{"formula": "MoCo3", "sg": "Pm-3m", "case": "(1 1 1) slab, 4.1 Å slab", "xc": "DFT-r2SCAN", "remark": "doubtful", "net moment [μB/atom]": 0.71}
{"formula": "FeSe", "sg": "P63/mmc", "case": "(11-20) surface, 3.7 Å film", "xc": "DFT-r2SCAN", "net moment [μB/atom]": 1.66}
{"formula": "SrCuMnAs2", "sg": "I-4m2", "case": "(100) surface, 4.0 Å film", "xc": "DFT-PBEsol", "net moment [μB/atom]": 0.80}
{"formula": "CoCu2", "sg": "Fm-3m", "xc": "DFT-r2SCAN", "net moment [μB/atom]": 0.69}
{"formula": "orthorhombic CrB", "case": "(0 0 1) slab, 8.7 Å slab", "xc": "DFT-PBEsol", "net moment [μB/atom]": 0.18}
{"formula": "Fe3Ni2", "sg": "I4/mmm", "xc": "DFT-r2SCAN", "net moment [μB/atom]": 1.95, "expt.": "Fe0.6Ni0.4 (alloy, Fm-3m): saturation moment per atom 1.8 μB (experimental value quoted from Swartzendruber et al.)"}
{"formula": "MoRu", "sg": "Pm-3m", "case": "(1 1 0) slab, 6.6 Å slab", "xc": "DFT-PBE", "remark": "doubtful", "net moment [μB/atom]": 0.08}
{"formula": "CsCl-type FeRh", "case": "(1 1 0) slab, 8.5 Å slab", "xc": "DFT-PBEsol", "net moment [μB/atom]": 2.11}
{"formula": "L21 TiCo2Sn", "case": "(1 1 0) slab, 4.2 Å slab", "xc": "DFT-r2SCAN", "remark": "doubtful", "net moment [μB/atom]": 0.22}
{"formula": "CaMnSi", "sg": "P4/nmm", "case": "(1 0 0) slab, 9.8 Å slab", "xc": "DFT-PBE", "net moment [μB/atom]": 0.77}
{"formula": "L12 Ni3Pd", "xc": "DFT-PBE", "net moment [μB/atom]": 0.61, "expt.": "Ni0.75Pd0.25 (alloy, Fm-3m): saturation moment per atom 0.59 μB"}
{"formula": "MnFeO2", "sg": "I41/amd", "case": "(001) surface, 4.5 Å film", "xc": "DFT-PBE", "net moment [μB/atom]": 2.14}